compound & symmetry & system & expt. & theory & result \\
\hline
GeBi$_2$Te$_4$ & - & freestanding sheet, +1.6% biaxial strain in its plane & - & r2SCAN & lowest optical-branch frequency at the BZ center (negative for an imaginary mode) 24.63 1/cm \\
trigonal MgZnO$_2$ & No. 156 & +3% biaxial strain in the (11-20) plane, other dimensions held & - & rigid-ion Morse (force field) & lowest optical-branch frequency at the BZ center (negative for an imaginary mode) 132.7 1/cm \\
rhombohedral Ga$_2$TeSe & No. 160 & -1% biaxial strain in the (0001) plane & - & LDA & lowest optical-branch frequency at the BZ center (negative for an imaginary mode) 50.49 1/cm \\
rhombohedral Bi$_2$Se$_3$ & No. 166 & - & - & PBE+D3(BJ) & lowest optical-branch frequency at the BZ center (negative for an imaginary mode) 43.56 1/cm \\
rutile IrO$_2$ & - & +1.5% biaxial strain in the (110) plane, other dimensions held & - & MACE-MPA-0 (machine-learned potential) & lowest optical-branch frequency at the BZ center (negative for an imaginary mode) 145.0 1/cm \\
Si2N2O & Cmc21 & - & - & r2SCAN & lowest optical-branch frequency at the BZ center (negative for an imaginary mode) 184.9 1/cm \\
monoclinic GeSi$_3$ & No. 12 & at 4 GPa & - & r2SCAN & lowest optical-branch frequency at the BZ center (negative for an imaginary mode) 95.02 1/cm \\
BiTeI & - & freestanding sheet & - & LDA & lowest optical-branch frequency at the BZ center (negative for an imaginary mode) 72.49 1/cm \\
BiSbSe3 & - & sheet, +4.8% biaxial strain in its plane & - & PET-MAD-S 1.6+D3(BJ) (machine-learned potential) & lowest optical-branch frequency at the BZ center (negative for an imaginary mode) 39.41 1/cm \\
Ga4Sb3P & P-43m & on the lattice of In4Sb3P & - & PBE & lowest optical-branch frequency at the BZ center (negative for an imaginary mode) 66.24 1/cm \\
monoclinic GeSi$_5$N$_8$ & No. 6 & - & - & PET-MAD-S 1.6 (machine-learned potential) & lowest optical-branch frequency at the BZ center (negative for an imaginary mode) 155.5 1/cm \\
WMoS4 & P-6m2 & at 1.5 GPa & - & PBE+D3(BJ) & lowest optical-branch frequency at the BZ center (negative for an imaginary mode) 37.85 1/cm; one-third of the trace of the high-frequency dielectric tensor 12.57 \\
2H-YCuO$_2$ & No. 194 & at 12 GPa & - & PBE & lowest optical-branch frequency at the BZ center (negative for an imaginary mode) 14.68 1/cm; one-third of the trace of the high-frequency dielectric tensor 5.061 \\
hexagonal WMoS$_2$Te$_2$ & No. 187 & +0.5% uniaxial strain along [0001] & - & PBE+D3(BJ) & lowest optical-branch frequency at the BZ center (negative for an imaginary mode) 33.95 1/cm \\
HfSnO4 & P4/mmm & - & - & PBEsol & lowest optical-branch frequency at the BZ center (negative for an imaginary mode) -360.1 1/cm \\
AlBAs2 & R3m & - & - & PBEsol & lowest optical-branch frequency at the BZ center (negative for an imaginary mode) 85.49 1/cm \\
tetragonal KLaHf$_2$O$_6$ & No. 123 & - & - & MACE-MPA-0 (machine-learned potential) & lowest optical-branch frequency at the BZ center (negative for an imaginary mode) -68.70 1/cm \\
tetragonal WO$_3$ & No. 113 & - & - & r2SCAN & lowest optical-branch frequency at the BZ center (negative for an imaginary mode) -54.24 1/cm \\
L12 NbRu$_3$ & No. 221 & - & - & CHGNet 0.3.0 (machine-learned potential) & lowest optical-branch frequency at the BZ center (negative for an imaginary mode) 43.81 1/cm \\
trigonal PbMg$_2$N$_2$ & No. 164 & - & - & PBE+D3(BJ) & lowest optical-branch frequency at the BZ center (negative for an imaginary mode) 66.90 1/cm \\
Hg$_2$PBr & - & freestanding sheet & - & WC & lowest optical-branch frequency at the BZ center (negative for an imaginary mode) 21.42 1/cm \\
monoclinic PbSeO$_3$ & No. 11 & - & - & r2SCAN+rVV10 & lowest optical-branch frequency at the BZ center (negative for an imaginary mode) 54.38 1/cm \\
trigonal InAlNSb & No. 156 & - & - & r2SCAN & lowest optical-branch frequency at the BZ center (negative for an imaginary mode) 65.55 1/cm \\
hexagonal AgCl & No. 186 & - & - & PBE & lowest optical-branch frequency at the BZ center (negative for an imaginary mode) 20.96 1/cm \\
WNb3 & P4/mmm & - & - & PBEsol & lowest optical-branch frequency at the BZ center (negative for an imaginary mode) 152.1 1/cm \\
monoclinic PdAg$_3$Cu$_2$Sn$_2$ & No. 6 & - & - & PET-MAD-S 1.6 (machine-learned potential) & lowest optical-branch frequency at the BZ center (negative for an imaginary mode) 64.54 1/cm \\
orthorhombic Mg$_5$Cd$_3$S$_8$ & No. 35 & - & - & PET-MAD-S 1.6 (machine-learned potential) & lowest optical-branch frequency at the BZ center (negative for an imaginary mode) 54.42 1/cm \\
alpha-BeI$_2$ & - & - & - & PET-OMAD-S+D3(BJ) (machine-learned potential) & lowest optical-branch frequency at the BZ center (negative for an imaginary mode) 52.74 1/cm \\
orthorhombic SnGe$_2$O$_6$ & No. 21 & - & - & PBE & lowest optical-branch frequency at the BZ center (negative for an imaginary mode) -110.5 1/cm \\
4H-SiC & - & -2.4% biaxial strain in the (0001) plane & unstrained SiC (4-layer polytype, P63mc): electronic permittivity = 6.78 (along c, fit to measured refractive indices) & PBE & lowest optical-branch frequency at the BZ center (negative for an imaginary mode) 190.1 1/cm; one-third of the trace of the high-frequency dielectric tensor 7.048 \\
Fe2Ru2Ni & I4mm & - & - & PET-OMat-S (machine-learned potential) & lowest optical-branch frequency at the BZ center (negative for an imaginary mode) 104.2 1/cm \\
cubic LaRh$_3$B & No. 221 & +2.25% uniaxial strain along [001], other dimensions held & - & MACE-MPA-0 (machine-learned potential) & lowest optical-branch frequency at the BZ center (negative for an imaginary mode) 91.64 1/cm \\